According to r²SCAN+rVV10, BaGaF5 [P212121, #19] has a total magnetic moment per atom of 0.0 μB per atom.

According to DFT-r2SCAN, NbMnCo2 [Fm-3m, #225] has a total magnetic moment per atom of 1.5 μB per atom.

At the DFT-r2SCAN level, NiAuIn2 [Fm-3m] shows a total magnetic moment per atom of 0.0 μB per atom.

At the DFT-r2SCAN level, ZrPd2Al5 [I4/mmm] shows a total magnetic moment per atom of 0.0 μB per atom.

According to DFT-HSE06, Sr3Sn2O7 [Cmcm, #63] has a total magnetic moment per atom of 0.0 μB per atom.

According to r²SCAN+rVV10, YAsTe [Pnma, #62] has a total magnetic moment per atom of 0.0 μB per atom.

According to DFT-r2SCAN, Heusler CeAu2In (remark: the magnetic order is undecided) has a total magnetic moment per atom of 0.0 μB per atom.

According to r²SCANh, CoPt15Se16 [Fmmm, #69] has a total magnetic moment per atom of 0.0 μB per atom.

At the DFT-r2SCAN level, Y15MnGe16O56 [Cm] (remark: the magnetic order is undecided) shows a total magnetic moment per atom of 0.0 μB per atom.

At the r²SCAN+rVV10 level, CaYBiSe4 [P2/m] shows a total magnetic moment per atom of 0.0 μB per atom.

At the DFT-HSE06 level, SrCa3Ti4O12 [Pm, #6] shows a total magnetic moment per atom of 0.0 μB per atom.

According to r²SCAN+rVV10, γ-brass Ag5Cd8 has a total magnetic moment per atom of 0.0 μB per atom.

At the r²SCAN+rVV10 level, Ca2LaTaO6 [Pc, #7] shows a total magnetic moment per atom of 0.0 μB per atom.

According to r²SCAN+rVV10, Ru2Ir [Cmcm, #63] has a total magnetic moment per atom of 0.0 μB per atom.

At the DFT (LDA) level, Ti2GeSi3 [C2221, #20] shows a total magnetic moment per atom of 0.0 μB per atom.

Experimentally, Co3Sn2S2 (R-3m) has a saturation moment per atom of 0.1412 μB (single crystal, 50 K, saturation magnetisation from M-H loop). According to DFT-r2SCAN, shandite Co3Sn2S2 (remark: the magnetic order is undecided) has a total magnetic moment per atom of 0.1 μB per atom.

At the DFT-r2SCAN level, Zr4BN [Imma, #74] shows a total magnetic moment per atom of 0.0 μB per atom.

According to DFT-r2SCAN, SrAu2F8 [I422, #97] has a total magnetic moment per atom of 0.0 μB per atom.

According to DFT-r2SCAN, Pr7CrNb8O32 [C2, #5] (remark: 4f moments left out; the magnetic order is undecided) has a total magnetic moment per atom of 0.1 μB per atom.

At the r²SCAN+rVV10 level, CaRe2O8 [P-3m1] shows a total magnetic moment per atom of 0.0 μB per atom.

At the rev-vdW-DF2 level, TlAsO3 [R-3] shows a total magnetic moment per atom of 0.0 μB per atom.

At the r²SCAN+rVV10 level, HfBe2 [P6/mmm, #191] shows a total magnetic moment per atom of 0.0 μB per atom.

According to DFT-r2SCAN, MgZnTe2 [P-4m2, #115] has a total magnetic moment per atom of 0.0 μB per atom.

According to DFT-r2SCAN, La2Rh2Zn15 [R-3m, #166] has a total magnetic moment per atom of 0.0 μB per atom.

At the r²SCAN+D4 level, ZrOTe [P4/nmm, #129] shows a total magnetic moment per atom of 0.0 μB per atom.

At the r²SCAN+rVV10 level, ZrTiTe3 [P-31c, #163] shows a total magnetic moment per atom of 0.0 μB per atom.

At the DFT-r2SCAN level, Dy3U2Ru4 [C2/m] (remark: 4f moments left out) shows a total magnetic moment per atom of 0.0 μB per atom.

According to r²SCAN+rVV10, Rb2LiTbCl6 [Fm-3m, #225] (remark: 4f moments left out) has a total magnetic moment per atom of 0.0 μB per atom.

At the DFT-r2SCAN level, Mn3Al5 [I4/mmm, #139] shows a total magnetic moment per atom of 0.3 μB per atom.

At the DFT-r2SCAN level, Sr-gehlenite (Sr2Al2SiO7) [Cmm2, #35] shows a total magnetic moment per atom of 0.0 μB per atom.

According to DFT-PBEsol, Y3HfO6 [P21/m, #11] has a total magnetic moment per atom of 0.0 μB per atom.

At the DFT-r2SCAN level, CuIn5Te8 [C2, #5] shows a total magnetic moment per atom of 0.0 μB per atom.